| Crystal | Space group | Case | Functional | Remark | Result | expt. |
|---|---|---|---|---|---|---|
| ordered Mg$_{0.75}$Zn$_{0.25}$Se | P$\bar{4}$3m | - | PBEsol+D3 | - | Γ-point frequency of the computational cell's topmost phonon branch 318.2 cm^-1; median of the energy distribution of optical transitions 5.787 eV; Voigt-Reuss-Hill Poisson ratio ν$_{VRH}$ 0.364; v$_L$ (polycrystal) 4.519 km s⁻¹; S-wave velocity of the polycrystalline material 2.089 km s⁻¹; Θ$_D$ (elastic) 241.4 K | - |
| Cu$_2$CdGeSe$_2$S$_2$ | P$\bar{4}$2m | 2/2 SL | HSE06 hybrid DFT | - | calculated energy band gap 1.29 eV | - |
| MgCu$_2$SnSe$_4$ | P$\bar{4}$2m | - | MACE-MPA-0 (machine-learned potential) | - | Voigt–Reuss–Hill shear modulus 18.27 GPa; VRH Young's modulus 48.99 GPa; elastic tensor component C$_{11}$ 64.03 GPa; elastic tensor component C$_{12}$ 44.65 GPa; elastic tensor component C$_{13}$ 43.27 GPa; elastic tensor component C$_{33}$ 70.55 GPa | - |
| Mn$_2$Ga$_2$Se$_5$ | - | two-dimensional (2D) nanosheet, two stacked monolayers, same orientation, selenium above deeper-lying selenium | HSE06 hybrid DFT | - | maximum site-projected spin moment 4.596 μ_B | - |
| TaWRh$_4$Ni$_2$ | Amm2 | 1/1 SL | PET-OMat-S (machine-learned potential) | - | Θ$_D$ (elastic) 406.4 K | - |
| TaNbPd | P4/mbm | 1 + 1 superlattice | SCAN | - | E$_f$ -0.14 eV per atom | - |
| GdRh$_3$C | Pm$\bar{3}$m | - | DFT (PBEsol) | - | magnetization M 1.40 μB/atom | saturation moment per atom 1.368 μB (cubic perovskite, ceramic, 2 K, isothermal magnetisation) |
| InGa$_2$AsPSb | Pmm2 | 1/1 SL | r2SCAN meta-GGA | - | E$_f$ -0.32 eV per atom | - |
| YPt$_2$Ga$_2$ | P4/nmm | - | v2-sregTM | - | electronic density of states near the Fermi level (within about 0.4 eV) 0.498 states/eV per atom | - |
| MgCo$_2$In | P4/mmm | - | r2SCAN meta-GGA | - | cell volume per atom 14.0 Å^3/atom | - |
| Ta$_2$CSeTe | - | two-dimensional (2D) nanosheet | r2SCAN+D3(BJ) | - | electronic density of states near the Fermi level (within about 0.2 eV) 0.187 states/eV per atom | - |
| Nb$_2$S | P4/nmm | - | r2SCAN+D3(BJ) | - | calculated energy band gap 0.00 eV | - |
| Rh2SnSiS2 | P-1 | 4 + 4 superlattice | HSE06 hybrid DFT | - | calculated energy band gap 0.26 eV | - |
| V2Cr2GaSnC2 | P-3m1 | 2 + 2 superlattice | PBEsol+DMFT | - | max. long-lived d moment (PM state) 0.604 μ_B; largest instantaneous d-shell magnetic moment 2.015 μ_B; QP mass enhancement 1.383 | - |
| Nb$_2$Te$_2$S | C2/m | - | WC | - | electronic density of states near the Fermi level (within about 0.4 eV) 0.387 states/eV per atom | - |
| Nb$_2$NiPtGe$_2$ | P2$_1$/c | 2/2 SL | PET-OMat-S (machine-learned potential) | - | bulk modulus B 192 GPa | - |
| CsScTe$_2$ | R$\bar{3}$m | - | r2SCAN+D3(BJ) | - | cell volume per atom 35.5 Å^3/atom | - |
| ZrSnSSe$_3$ | Cm | - | r2SCAN meta-GGA | doubtful: it includes the strain energy of another functional's geometry | E$_f$ -0.97 eV per atom | - |
| rock-salt CdTe | Fm-3m | - | TPSS | - | calculated energy band gap 0.00 eV | CdTe (cubic, F-43m): band gap 1.45 eV |
| ordered MgAgAs$_{0.5}$P$_{0.5}$ | P4/nmm | 2/2 SL | DFT (PBEsol) | - | bulk modulus B 82 GPa | - |
| HfCrCu$_6$ | P4/mmm | 1/1 SL | DFT (PBEsol) | doubtful | electronic density of states near the Fermi level (within about 0.4 eV) 0.706 states/eV per atom; maximum site-projected spin moment 3.283 μ_B | - |
| CoFe3PdNi | Pm | - | PET-OMat-S (machine-learned potential) | - | Voigt–Reuss–Hill shear modulus 62.30 GPa; VRH Young's modulus 163.0 GPa; Γ-point frequency of the computational cell's topmost phonon branch 279.2 cm^-1; Voigt-Reuss-Hill Poisson ratio ν$_{VRH}$ 0.308; v$_L$ (polycrystal) 5.027 km s⁻¹; S-wave velocity of the polycrystalline material 2.645 km s⁻¹ | - |
| GaSe | - | two-dimensional (2D) nanosheet, two monolayers stacked with a 180° twist, selenium above selenium | MVS | - | CBM depth below vacuum 3.36 eV | - |
| LaCuAuGaGe | Imm2 | 1 + 1 superlattice | HSE06 hybrid DFT | - | electronic density of states near the Fermi level (within about 0.4 eV) 0.297 states/eV per atom | - |